r2SCAN run on WFeB4 (space group P-6m2) finished: V/N = 8.7 Å³ per atom
r2SCAN run on AlRaSi5O2N7 (space group P1, #1) finished: V/N = 12.3 Å³ per atom
r2SCAN run on InPd3Sr2 (space group R-3m, #166) finished: V/N = 21.9 Å³ per atom
r2SCAN+U run on PbMnP2O8 (space group C2/m, #12) finished: V/N = 12.4 Å³ per atom
r2SCAN run on Zn2BaGe2 (space group I4/mmm, #139) finished: V/N = 21.8 Å³ per atom
r2SCAN+rVV10 run on Fr3P2 (space group C2/c, #15) finished: V/N = 39.7 Å³ per atom
r2SCAN+rVV10 run on C10H11ClCuN4O (space group P-1, #2) finished: V/N = 9.9 Å³ per atom
r2SCAN run on langbeinite-type Be3Ca2Cs2F12 finished: V/N = 15.9 Å³ per atom; vs measured: volume 15.99 Å³/atom (diffraction)
r2SCAN+rVV10 run on HgRb2TeO4 (space group I-4, #82) finished: V/N = 24.5 Å³ per atom
r2SCAN+rVV10 run on Ga2Hg2Br7 (space group Cm, #8) finished: V/N = 31.9 Å³ per atom
r2SCAN+U run on Ni2La3SrO8 (space group Amm2, #38) finished: V/N = 13.2 Å³ per atom
r2SCAN run on Ga2SrBa8 (space group C2/m, #12) finished: V/N = 51.3 Å³ per atom
r2SCAN run on Sc2Ca2Sb2O (space group I4/mmm, #139) finished: V/N = 22.7 Å³ per atom
r2SCAN+rVV10 run on VPdSe4 (space group Cm, #8) finished: V/N = 21.3 Å³ per atom
r2SCAN run on NpHgLiO5 (space group C2/c, #15) finished: V/N = 14.8 Å³ per atom
r2SCAN+rVV10 run on Pu2MnNa3Te6 (space group C2/m, #12) finished: V/N = 30.6 Å³ per atom
r2SCAN run on ZnPt6Pd2 (space group P4_2/mnm, #136) finished: V/N = 14.9 Å³ per atom
r2SCAN run on MnCr2V (space group F-43m, #216) finished: V/N = 13.1 Å³ per atom
r2SCAN run on Sc4SrS6 (space group Cmcm, #63) finished: V/N = 20.2 Å³ per atom
r2SCAN run on Cu2PdSc2 (space group I4/mmm, #139) finished: V/N = 16.1 Å³ per atom
r2SCAN run on Y2Ni4RuGa3 (space group P-4m2) finished: V/N = 15.8 Å³ per atom
r2SCAN run on Y5P4Se (space group Immm, #71) finished: V/N = 23.1 Å³ per atom
r2SCAN run on In3KS5 (space group C2/m, #12) finished: V/N = 24.2 Å³ per atom
r2SCAN+rVV10 run on Sb2O5C (space group Cm, #8) finished: V/N = 14.1 Å³ per atom